First-principles data

MgCd2Hg2Te5 (I-4m2), +1% uniaxial strain along [001] | HSE06 | calculated band gap: 0.98 eV
InSeS (P21/c) | HSE06 | calculated band gap: 2.21 eV
Ba2MgS2Br2 (I4/mmm), +3.6% biaxial strain in the (001) plane | HSE06 | calculated band gap: 3.70 eV
CHN5Te3 (Cc) | HISS+SOC | calculated band gap: 0.00 eV
In2AgAu3Sn3 (P3m1), on the lattice of In2CuAu3Sn3 | HSE06 | calculated band gap: 0.00 eV
MgHg3STe3 (R3m) | M06 | calculated band gap: 0.70 eV
C8H6BrN3O2 (P-1), biaxially strained by +1.2% in the (001) plane | DD-r2SCANH | calculated band gap: 5.35 eV
K2CdSiTe4 (Fmm2) | HSE06 | calculated band gap: 1.38 eV
Bi3O4Cl (P4/mmm), constrained to the Bi3O4Br lattice | HSE06 | calculated band gap: 2.16 eV; vs expt.: unstrained Bi3O4Cl (C2/c): band gap = 3.16 eV (powder, optical absorption edge)
C6Cl6 (hexachlorobenzene) (P21/c) | r2SCAN+D3(BJ) | calculated band gap: 3.58 eV
Hf5Os4Co (P4/mmm), biaxially strained by +1.5% in the (001) plane | HSEsol | calculated band gap: 0.00 eV
Mn5FeC2 (Pmn21), pressurized to 4 GPa | MS0 | calculated band gap: 0.00 eV
pyrite-type platinum diphosphide | HSE03 | calculated band gap: 1.52 eV
CeY3Rh4P4 (C2) | r2SCAN+rVV10 | calculated band gap: 0.00 eV
WRu3 (Pm-3m) | HSE06 | calculated band gap: 0.00 eV
La3YAu4Sn4 (C2/m) | r2SCAN+SOC | calculated band gap: 0.00 eV
Sc5Sb4Se (I4/m), constrained to the Sc5Sb4Te lattice | HSE06 | calculated band gap: 0.00 eV
Kr (krypton) (Fm-3m) | LDA | calculated band gap: 6.78 eV; vs expt.: Kr (solid, Fm-3m): band gap = 11.7 eV
Pb5Se4Te (I4/m) | r²SCAN | calculated band gap: 0.70 eV
SeO2 (selenium dioxide) (Pmc21), (010) plane strained biaxially by +2%, remaining dimensions unchanged | HSE06+D3 | calculated band gap: 4.99 eV
Zn5CdS2Se4 (P1) | revM11 | calculated band gap: 7.08 eV
CsNbN2 (Fd-3m) | HSE06 | calculated band gap: 2.61 eV
La2Ni4ZnGa3 (P-4m2), [110] axis strained uniaxially by +2.4% | SCAN+rVV10 | calculated band gap: 0.00 eV
BaHgGe (P63/mmc) | SG4 | calculated band gap: 0.00 eV
Na2SnCl4 (Cmmm), constrained to the Na2SnBr4 lattice | LDA (VWN) | calculated band gap: 2.66 eV
beta-molybdenum disilicide (P6222), [0001] axis strained uniaxially by +3% | PBEsol (remark: doubtful: the gap is so narrow that the bands may be crossed or inverted) | calculated band gap: 0.13 eV
γ-silicon nitride (Fd-3m), [110] axis strained uniaxially by +1.6% | HSE06 | calculated band gap: 4.50 eV; vs expt.: unstrained Si3N4 (cubic spinel, Fd-3m): band gap = 4.8 eV (powder, soft X-ray absorption and emission spectroscopy)
BeMg3S2Se2 (R3m) | TPSSh | calculated band gap: 3.63 eV
Li4H16Sb3PC4O12 (P1) | HSE06+D3 | calculated band gap: 5.12 eV
Y2Sn3 (Cmcm) | HSE06 | calculated band gap: 0.00 eV
Ru2TaVO8 (Imm2), biaxially strained by +2.4% in the (010) plane | PBEsol | calculated band gap: 0.00 eV
CaGa4O7 (C2/c), [010] axis strained uniaxially by +1% | PBEsol | calculated band gap: 2.62 eV